Computed values

formula & symmetry & case & observed & method & mean atomic volume [Å3/atom] \\
\hline
alpha-Sn & - & at 2 GPa & Sn (Fd-3m) at ambient pressure: volume 34.19 Å³/atom (diffraction) & PET-OMat-S (machine-learned potential) & 35.0 \\
magnesium silicide Mg2Si & Fm-3m, #225 & -0.75% uniaxial strain along [110] & unstrained Mg2Si (Fm-3m): volume 21.34 Å³/atom (diffraction) & DFT-r2SCAN & 21.0 \\
diamond-cubic Ge & Fd-3m & - & volume 22.64 Å³/atom (298 K, diffraction) & DFT-r2SCAN & 22.9 \\
carobbiite (KF) & - & +2% biaxial strain in the (001) plane & unstrained KF (Fm-3m): volume 19.11 Å³/atom (diffraction) & PET-OMat-S (machine-learned potential) & 20.5 \\
LiRuIn2 intermetallic & Fm-3m, #225 & - & volume 16.69 Å³/atom (diffraction) & DFT-PBEsol & 16.6 \\
Al2PAs & P3m1 & - & - & DFT-PBEsol & 21.6 \\
WV2 intermetallic & Fd-3m, #227 & - & - & DFT-PBE & 14.2 \\
CaIn2 intermetallic & P6_3/mmc, #194 & - & - & MACE-MPA-0 (machine-learned potential) & 27.2 \\
calcite CaCO3 & - & -0.8% biaxial strain in the (0001) plane & unstrained CaCO3 (R-3c): volume 12.14 Å³/atom (diffraction) & PW91 & 12.5 \\
BaCu2S2 & I4/mmm & +3% biaxial strain in the (001) plane & unstrained BaCu2S2 (Pnma): volume 19.51 Å³/atom (diffraction) & DFT-PBE & 20.0 \\
Hf2CN & P4/mmm, #123 & - & - & DFT-PBEsol & 11.8 \\
rocksalt SnAs & - & at 3 GPa & - & DFT-PBEsol & 22.4 \\
GaB2As2Sb & I-4m2, #119 & - & - & DFT (LDA) & 17.5 \\
Ge3Si & P3m1, #156 & -3% biaxial strain in the (0001) plane & - & GFN1-xTB (tight binding) & 22.7 \\
Zn4SO3 & P-43m, #215 & - & - & PET-OMAD-S (machine-learned potential) & 13.4 \\
NiAs-type NiS & - & -1.6% uniaxial strain along [1-100] & unstrained NiS (P63/mmc): volume 13.60 Å³/atom (diffraction) & DFT (LDA) & 12.4 \\